DFT results

compound & symmetry & system & experimental value & theory & remark & result \\
\hline
ordered In$_{0.25}$Al$_{0.75}$P & P-4m2 & - & - & PBEsol & - & directionally averaged hole effective mass (harmonic mean) 0.306 mₑ \\
MgMoN2 & P63/mmc & +2% biaxial strain in the (0001) plane & unstrained MgMoN2 (P63/mmc): a = 2.924 Å (powder XRD) & PBEsol & - & lattice constant a 2.957 Å; c 10.44 Å; theoretical density 6.231 g/cm³; mean distance to the closest neighbouring atom 2.139 Å; minimum first-shell distance around Mo 2.129 Å; maximum distance from Mo to its first-shell neighbors 2.129 Å \\
B2 ruthenium aluminide & - & - & - & r²SCAN & - & electronic DOS in a window of about ±0.4 eV centered on the Fermi energy 0.701 states/eV per atom; orientationally averaged unscreened plasma frequency 8.037 eV; ρ × λ (directional average) 5.543 10⁻¹⁶ Ω m² \\
Ba-Al compound BaAl$_{4}$ & I4/mmm & - & - & RPBE & - & electronic DOS in a window of about ±0.2 eV centered on the Fermi energy 0.266 states/eV per atom \\
c-boron nitride & - & ε_[110] = +1.2%, uniaxial & BN (hexagonal (layered), P63/mmc): smallest direct gap 6.42 eV (film, 300 K, photocurrent excitation spectroscopy) & GW (G0W0 from PBE) & - & theoretical minimum vertical band gap 10.82 eV \\
zinc-blende AlP & F-43m & -1% biaxial strain in the (001) plane & unstrained AlP (F-43m): smallest direct gap 3.6 eV (298 K, at zone centre) & PBE & - & theoretical minimum vertical band gap 3.147 eV \\
ordered Nb$_{0.5}$Ta$_{0.5}$Mo & Fm-3m & fixed NbWMo$_{2}$ cell & - & PBEsol & - & bulk resistivity at room temperature 4 μΩ·cm \\
Hf-Pd-Ga compound HfPd$_{2}$Ga & Fm-3m & - & - & PET-OMAD-S (machine-learned potential) & - & E$_{f}$ -0.8 eV per atom \\
W2IrCu & Pmm2 & - & - & PBEsol & without LO-TO splitting & highest-frequency Γ mode without LO–TO splitting 230 cm-1 \\
rosiaite (lead metaantimonate) & - & biaxially strained by +2% in the (0001) plane, cell otherwise fixed & - & HSE06@PBE & - & theoretical minimum vertical band gap 3.280 eV \\
ZB indium phosphide & - & (111)-plane biaxial strain: -0.75% & unstrained InP (F-43m): hole mobility 150 cm²/(V s) (295 K); unstrained InP (cubic, F-43m): electron mobility 4600 cm²/(V s) (300 K) & PBEsol on HSE06 bands + SOC & - & electron mobility (directional average, 300 K) 3630 cm2/V·s; mean electron mobility in the plane of strain at 300 K 3573 cm2/V·s; μ$_{n}$ (300 K, normal to strain plane) 3744 cm2/V·s; direction-averaged hole drift mobility at 300 K 207.5 cm2/V·s; hole mobility at 300 K averaged over directions in the strained plane 259.9 cm2/V·s; μ$_{h}$ (300 K, perpendicular to the strained plane) 102.7 cm2/V·s \\
zinc-blende CdSe & F-43m & - & band gap 1.7 eV (sphalerite, 300 K, direct) & LDA & - & theoretical minimum vertical band gap 0.557 eV \\